Calculated properties

| Formula | Symmetry | Theory | Remark | Formation energy from the elements [eV atom⁻¹] | observed |
|---|---|---|---|---|---|
| CdI2-type HfSe2 | - | r2SCAN | doubtful: it includes the strain energy of another functional's geometry | -1.55 | - |
| Pt3PdGe2Si2 | Pm, #6 | SCAN | doubtful: it includes the strain energy of another functional's geometry | -0.68 | - |
| ordered In0.25Al0.75 | Pmmm, #47 | PBE | - | 0.12 | - |
| vulcanite (CuTe) | Pmmn, #59 | PW91 | doubtful: it includes the strain energy of another functional's geometry | -0.03 | formation enthalpy -23.19 kJ/mol (powder, 298 K, high-speed emf) |